At the HSE level, a neutral iridium monovacancy (V_Ir) in Sc2IrPd3Si4 in P-4m2, No. 115 (40-atom cell) shows a DOS near E_F (about ±0.4 eV) of 0.345 states/eV per atom.
At the LDA level, Y substituting for Mo in scheelite-type SrMoO4 in I41/a (12.5% Y) shows a net μ_spin per cell of 3 μ_B and a largest single-site spin moment (m_max) of 0.625 μ_B.
According to rVV10, HfTiSSe3 in C2/m has an E_form of -1.26 eV atom⁻¹.
According to PET-OMat-S (machine-learned potential), the neutral carbon self-interstitial (C_i) in Ta2VMoC2 in P3m1, No. 156 (24-atom cell, from the pure elements) has a ΔE_f of -0.06 eV.
At the r²SCAN level, sulfur substituting for selenium (S_Se) (site 2 of 2) in MoSeTe in Imm2, No. 44 (1 in 8) (remark: doubtful: it includes the strain energy of another functional's geometry) shows a substitution energy E_sub of -0.36 eV.
According to BEEF-vdW, lead substituting for aluminum (Pb_Al) in Sc4Cu2GaAl in R-3m, No. 166 (1 in 4) has a DOS near E_F (about ±0.4 eV) of 0.746 states/eV per atom.
At the r2SCAN+SOC level, Ba2CN2Br2 in C2/m shows an electron effective mass of 0.44 m₀.
According to r²SCAN, Sc4InGeC2(11-20) in P-6m2, No. 187 (8.2 Å film) (remark: doubtful) has a DOS near E_F (about ±0.2 eV) of 0.373 states/eV per atom.
At the N12 level, pyrite-type GeN2(001) (7.0 Å film) shows a CBM depth below vacuum of 3.63 eV.
According to r2SCAN+rVV10, a neutral Zr interstitial in HfZrTaS6 in P312 (27-atom cell, from the pure elements) (remark: doubtful: it includes the strain energy of another functional's geometry) has a ΔE_f of -2.15 eV.
According to optB86b-vdW, the neutral gallium self-interstitial (Ga_i) in In3GaPSb3 in R3m, No. 160 (32-atom cell, from the pure elements) (remark: doubtful: it includes the strain energy of another functional's geometry) has a ΔE_f of 1.21 eV.
At the HSE level, Zr substituting for Sc in ScO2 in C2/m (1 in 8) (remark: doubtful: it includes the strain energy of another functional's geometry) shows a substitution energy E_sub of 1.67 eV.
Measurements on undoped MgGeO3 (Pbca) find an optical gap of 5.68 eV (polycrystal, 295 K, diffuse reflectance). According to r2SCAN+rVV10, indium substituting for magnesium (In_Mg) in post-perovskite magnesium metagermanate in Cmcm, No. 63 (1 in 6) has a calculated maximum gap around the Fermi energy of 2.736 eV and a calculated energy gap between occupied and unoccupied states of 0.000 eV.
According to r²SCAN, the (010) surface of Ag2GeTe3 in Cc (6.7 Å film) has a VBM depth below vacuum of 5.26 eV.
According to PBEsol+D3(BJ), the (001) surface of Au2Ga5 in C2/c (7.4 Å film) (remark: doubtful) has a workfunction of 4.45 eV.
According to r²SCAN, CoPdZrSi2 in F222, No. 22 has a calculated band-gap energy of 0.00 eV.